## SnGeSi2C2 in I-4m2, periodic 1/1 multilayer
PET-OMat-S (machine-learned potential) results
formation energy from the elements: 0.41 eV/atom

## Cu10AlIn in P-62m, periodic 2/2 multilayer
PBEsol results
formation energy from the elements: -0.05 eV/atom

## ZrNbFe in P4/mmm, 1 + 1 superlattice
MACE-MPA-0 (machine-learned potential) results
formation energy from the elements: -0.03 eV/atom

## Pt2Ni in I4/mmm
SevenNet-l3i5 (machine-learned potential) results
formation energy from the elements: -0.02 eV/atom

## NbNi3 in P63/mmc
r2SCAN results
formation energy from the elements: -0.27 eV/atom
experiment: NbNi3 (Pmmn): formation enthalpy = -127.2 kJ/mol (powder, calorimetry)

## V3Mo3Sn2 in R-3, periodic 2/2 multilayer
r2SCAN results
formation energy from the elements: -0.09 eV/atom

## B4SbAsP2 in Pm, periodic 1/1 multilayer
HSE06 results
formation energy from the elements: -0.11 eV/atom

## Hf2Sn in I4/mmm
LDA results
formation energy from the elements: -0.35 eV/atom

## TiTaRuCo3 in R3m
BEEF-vdW results
remark: doubtful: it includes the strain energy of another functional's geometry
formation energy from the elements: -0.18 eV/atom

## Ag2ZnCdInGa in Pm, periodic 1/1 multilayer
PBEsol results
formation energy from the elements: 0.02 eV/atom

## Sc2Ag2Cu2InGa in P-4m2, periodic 1/1 multilayer
LDA results
formation energy from the elements: -0.37 eV/atom

## NbVFe in P4/mmm, periodic 1/1 multilayer
PBEsol results
formation energy from the elements: -0.05 eV/atom